{"formula": "rhombohedral MgMn₄S₆", "sg": "R3̄, no. 148", "xc": "PBEsol", "volume [Å³ per atom]": 15.4}
{"formula": "tetragonal ordered Ge₀.₁Si₀.₉", "sg": "I4̄m2, no. 119", "case": "+1.6% uniaxial strain along [100]", "xc": "PBE", "theoretical band gap [eV]": 0.36}
{"formula": "Ba2NbSnO6", "sg": "P4/mmm", "xc": "SevenNet-l3i5 (machine-learned potential)", "elastic constant C44 [GPa]": 68.51, "Poisson's ratio (Hill average)": 0.237, "longitudinal speed of sound in a polycrystal [km/s]": 5.677, "transverse speed of sound in a polycrystal [km/s]": 3.334, "elastic Debye temperature [K]": 448.4}
{"formula": "HfZrVN3", "sg": "P-3m1", "case": "P-3m1 order with 33% unlike pairs", "xc": "PBE", "density [g/cm³]": 9.217, "mean distance to the nearest neighbour [Å]": 2.192, "lattice constant a [Å]": 3.160, "lattice constant c [Å]": 15.11}
{"formula": "monoclinic SrMnV₂O₇", "sg": "P2₁, no. 4", "xc": "PBE+U", "volume [Å³ per atom]": 14.6}
{"formula": "Cu4InGa3O8", "sg": "C2/m", "case": "+0.8% biaxial strain in the (001) plane", "xc": "LDA", "longest distance from Cu to its first shell of neighbours [Å]": 1.825, "strain normal to the (001) plane [%]": -0.862}
{"formula": "fcc Ir", "sg": "Fm3̄m, no. 225", "experiment": "shear modulus 209.6 GPa (polycrystal, 293 K), Young's modulus 528 GPa (fcc, 293 K), C11 600 GPa (single crystal, 294 K), C12 242 GPa (single crystal, 300 K)", "xc": "PBE", "density of states within about 0.2 eV of the Fermi level [states/eV per atom]": 0.949, "mean Fermi velocity [10⁵ m/s]": 7.679, "shear modulus (Hill average) [GPa]": 219.7, "Young's modulus (Hill average) [GPa]": 545.4, "elastic constant C11 [GPa]": 589.5, "elastic constant C12 [GPa]": 232.2}
{"formula": "rhombohedral BiRuO₃", "sg": "R3c, no. 161", "xc": "PBEsol", "lattice constant a [Å]": 5.734, "lattice constant c [Å]": 12.41, "density [g/cm³]": 10.09, "mean distance to the nearest neighbour [Å]": 2.098, "shortest distance from Ru to its first shell of neighbours [Å]": 2.033, "longest distance from Ru to its first shell of neighbours [Å]": 2.051}
{"formula": "cubic ScN", "case": "-1% biaxial strain in the (001) plane", "experiment": "unstrained ScN (cubic, Fm-3m): density 4.21 g/cm³ (theoretical density)", "xc": "PBE", "density [g/cm³]": 4.309, "mean distance to the nearest neighbour [Å]": 2.236, "shortest distance from N to its first shell of neighbours [Å]": 2.236, "longest distance from N to its first shell of neighbours [Å]": 2.272, "strain normal to the (001) plane [%]": 0.558}
{"formula": "trigonal Mo₂S₂SeTe", "sg": "P3m1, no. 156", "xc": "r2SCAN+D3(BJ)", "formation energy [eV per atom]": -0.74}
{"formula": "tetragonal KBa₄Sb₃O", "sg": "I4/mcm, no. 140", "xc": "PBEsol", "volume [Å³ per atom]": 35.5}
{"formula": "hexagonal ZnS", "sg": "P6₄22, no. 181", "experiment": "ZnS (phase not stated): band gap 3.67 eV (direct)", "xc": "HSE06@PBE", "theoretical band gap [eV]": 2.83}
{"formula": "trigonal ordered Si₀.₅Ge₀.₅", "sg": "P3̄m1, no. 164", "xc": "PBE", "volume [Å³ per atom]": 22.0}
{"formula": "Hf2MoCN2", "sg": "P-3m1", "xc": "PBE", "formation energy [eV per atom]": -0.99}
{"formula": "monoclinic Hf₂ZrNbO₈", "sg": "P2, no. 3", "xc": "MACE-MPA-0 (machine-learned potential)", "volume [Å³ per atom]": 14.2}
{"formula": "trigonal MgCd₂Te₃", "sg": "P3m1, no. 156", "case": "+2.4% uniaxial strain along [11-20], other dimensions held", "xc": "MACE-MPA-0 (machine-learned potential)", "energy relative to the unstrained cell [meV/atom]": 3.295, "uniaxial stress, positive in tension [GPa]": 1.207}
{"formula": "MnFe2Ga", "sg": "I4/mmm", "xc": "LDA", "remark": "doubtful: it includes the strain energy of another functional's geometry", "formation energy [eV per atom]": -0.10}
{"formula": "Sc2GaAlO6", "sg": "R3", "case": "on the lattice of Sc2InAlO6", "xc": "PBE", "mean distance to the nearest neighbour [Å]": 1.986, "mean distance from the Ga site to its 6 nearest neighbours [Å]": 2.127}
{"formula": "trigonal YScAlN₃", "sg": "P3m1, no. 156", "xc": "PBEsol", "lowest optical phonon at the zone centre (negative if imaginary) [cm⁻¹]": 146.5}
{"formula": "HfTi3O8", "sg": "C2/m", "xc": "PET-MAD-S 1.6 (machine-learned potential)", "volume [Å³ per atom]": 10.9}
{"formula": "tetragonal Sr₂ZrVO₆", "sg": "P4/mmm, no. 123", "case": "+4.5% biaxial strain in the (001) plane, other dimensions held", "xc": "PBEsol", "net magnetic moment [μB per atom]": 0.10}
{"formula": "cubic YP", "sg": "Fm3̄m, no. 225", "experiment": "volume 22.69 Å³/atom (diffraction)", "xc": "CHGNet 0.3.0 (machine-learned potential)", "volume [Å³ per atom]": 22.9}
{"formula": "beta-Si₃N₄", "case": "+2.25% uniaxial strain along [0001]", "experiment": "unstrained Si3N4 (P63/m): density 3.2 g/cm³ (ceramic, hot-pressed, >95% Si3N4); unstrained Si3N4 (β, P63/m): a = 7.604 Å (X-ray diffraction)", "xc": "PBE", "lattice constant a [Å]": 7.630, "lattice constant c [Å]": 2.991, "density [g/cm³]": 3.090, "mean distance to the nearest neighbour [Å]": 1.744, "shortest distance from N to its first shell of neighbours [Å]": 1.742, "longest distance from N to its first shell of neighbours [Å]": 1.765}
{"formula": "trigonal MgSiN₂", "sg": "P3m1, no. 156", "case": "on the lattice of MgGeN2", "experiment": "unstrained MgSiN2 (wurtzite-derived orthorhombic, Pna21): highest zone-centre phonon 1026 cm⁻¹ (powder, Raman)", "xc": "r2SCAN", "remark": "without LO-TO splitting", "highest zone-center phonon frequency [cm⁻¹]": 997}
{"formula": "NaCl-type NaBr", "experiment": "band gap 7.5 eV (rock-salt, approximate)", "xc": "HSE06", "theoretical smallest direct gap [eV]": 5.265}
{"formula": "cubic InP", "sg": "F4̄3m, no. 216", "case": "+2.4% biaxial strain in the (110) plane, other dimensions held", "xc": "Vashishta (force field)", "energy relative to the unstrained cell [meV/atom]": 14.12, "mean in-plane stress, positive in tension [GPa]": 3.488}
{"formula": "tetragonal PbGe₄", "sg": "I4̄m2, no. 119", "xc": "PW91", "volume [Å³ per atom]": 27.8}
{"formula": "Fe3Ni2Co3Ga2", "sg": "P4mm", "xc": "MACE-MPA-0 (machine-learned potential)", "volume [Å³ per atom]": 11.9}
{"formula": "Zr₂CSn MAX phase", "xc": "r2SCAN", "volume [Å³ per atom]": 18.1}
{"formula": "cubic TiCr₃N₄", "sg": "Pm3̄m, no. 221", "xc": "WC", "remark": "not the ground state", "density of states within about 0.2 eV of the Fermi level [states/eV per atom]": 0.736, "spin polarisation near the Fermi level [%]": 50.67, "largest spin moment on one atom [μB]": 2.215}
{"formula": "HgSnS2", "sg": "P4mm", "xc": "PBEsol", "remark": "doubtful", "density of states within about 0.2 eV of the Fermi level [states/eV per atom]": 0.203}
{"formula": "tetragonal Hg₆STe₅", "sg": "P4̄m2, no. 115", "xc": "r2SCAN", "formation energy [eV per atom]": -0.18}